Computed values

DFT (r2SCAN) gives Mo₂Ni₅Rh [Amm2, no. 38] a near-Fermi-level density of states (DOS, window half-width ≈ 0.2 eV) of 0.738 states/eV per atom.
RS-DDH gives MgTe [P4₂/mnm, no. 136] (+0.5% uniaxial strain along [100]) a theoretical direct gap E_g,dir of 3.579 eV and a median of the energy distribution of optical transitions of 6.172 eV. As measured, unstrained MgTe (F-43m) has a band gap of 3.6 eV.
HSE06+D3 predicts that Lu2S3 [R-3m] (on the lattice of Sc2S3) has an E_onset (α = 10 μm⁻¹) of 3.584 eV, an optical reflectivity at a wavelength of 589 nm of 19.36 %, an index of refraction at 589 nm of 2.572, a k at 589 nm of 0.000, an index of refraction at 193 nm of 2.259 and a k at 193 nm of 1.581.
hybrid DFT (HSE06) predicts that NaLa2TaO6 [P21/c] (+1.6% biaxial strain in the (100) plane) has a theoretical direct gap E_g,dir of 5.763 eV.
HSE06+D3(BJ) gives ordered MoReS₂.₅Te₀.₅Se [Pm, no. 6] (+0.5% uniaxial strain along [100]) a volume per atom of 17.8 Å^3/atom.
DFT-PBEsol gives Ba₂Cd₂Cu₂Te₅ [P1, no. 1] (at 1 GPa) a conduction-band effective mass of 0.34 m0.
DD-r²SCANH gives Mo₂Se₆W [P6̄m2, no. 187] (-1.5% biaxial strain in the (0001) plane) a theoretical energy band gap of 1.59 eV.
DFT (r2SCAN) predicts that Sr2MgCd3 [Cm] (remark: doubtful: two programs disagree under PBEsol) has a volume per atom of 29.6 Å^3/atom.
hybrid DFT (HSE06) predicts that NiSi [Pmmn] (+2.4% shear strain between [100] and [001]) has a near-Fermi-level density of states (DOS, window half-width ≈ 0.2 eV) of 0.187 states/eV per atom and an average electron speed at the Fermi level of 8.366 10⁵ m/s.
hybrid DFT (HSE06) predicts that CTaTi₂ [P6₃/mmc, no. 194] has a formation energy of -0.51 eV atom⁻¹.
DFT (r2SCAN) gives Ag₂CuIn₂ [C2/m, no. 12] (+3% biaxial strain in the (010) plane) a largest Cu–ligand distance in the first coordination shell of 2.749 Å and an out-of-plane strain normal to (010) of -2.749 %.
DFT (r2SCAN) gives CuP₂Ta₆ [P6̄2m, no. 189] a formation energy of -0.39 eV atom⁻¹.
DFT-PBEsol gives F₆GeSr [R3̄, no. 148] a formation energy of -3.13 eV atom⁻¹.
TASK gives sinoite (N₂OSi₂) (+3.6% shear strain between [100] and [010]) a conduction-band effective mass of 0.47 m0.
optB88-vdW predicts that Cu₅Ge [R32, no. 155] has a volume per atom of 12.6 Å^3/atom.
DFT (r2SCAN) predicts that CuNiPt₂ [P1̄, no. 2] has a near-Fermi-level density of states (DOS, window half-width ≈ 0.2 eV) of 0.792 states/eV per atom, a spin polarisation in the vicinity of the Fermi level of -50.88 % and a maximum site-projected spin moment of 0.908 μ_B.
r²SCAN+rVV10 gives C₁₀H₁₀I₂N₂Pd [C2/m, no. 12] (remark: doubtful) a conduction-band effective mass of 0.87 m0.
TM predicts that CsBiS2 [R3m] has a formation energy of -0.88 eV atom⁻¹.
SevenNet-l3i5 (machine-learned potential) predicts that CaRuO3 [P63/mmc] (remark: without LO-TO splitting) has a highest optical phonon frequency at Γ of 738 cm⁻¹.
r²SCAN+SOC gives C₂TiZr₂ [Immm, no. 71] (+3% biaxial strain in the (001) plane) a near-Fermi-level density of states (DOS, window half-width ≈ 0.2 eV) of 0.517 states/eV per atom.
DFT-PBEsol gives C₂La₂Mg [I4/mmm, no. 139] a near-Fermi-level density of states (DOS, window half-width ≈ 0.2 eV) of 0.817 states/eV per atom.
PBEsol+DMFT gives CaCoMoO₆Sr [I4̄, no. 82] a largest paramagnetic-state d-shell local moment at long times of 2.788 μ_B and a max. d-shell μ_inst of 2.837 μ_B.
DFT-PBEsol predicts that Ag2FeCuP2O8 [P-4] (+3% uniaxial strain along [001], other dimensions held) has a maximum site-projected spin moment of 3.552 μ_B, an E(ε) − E(0) of 1.335 meV atom⁻¹ and a uniaxial tensile stress (negative in compression) of 1.071 GPa.
r²SCAN+D4+SOC predicts that ordered CdSe₀.₁₂₅Te₀.₈₇₅ [Pmm2, no. 25] (on the lattice of Hg8SeTe7) has a theoretical direct gap E_g,dir of 0.825 eV.